| crystal | space group | experiment | functional | onset of the high-absorption region (α ≥ 10/μm) [eV] | power reflection coefficient at 589 nm [%] | refractive index at 589 nm | optical extinction coefficient at a wavelength of 589 nm | refractive index at 193 nm | optical extinction coefficient at a wavelength of 193 nm |
|---|---|---|---|---|---|---|---|---|---|
| Cd2SeS | Pmc21 | Cd2SeS (alloy, P63mc): refractive index = 2.35 (film, transmission) | HLE17 | 3.151 | 17.96 | 2.454 | 0.182 | 1.574 | 0.838 |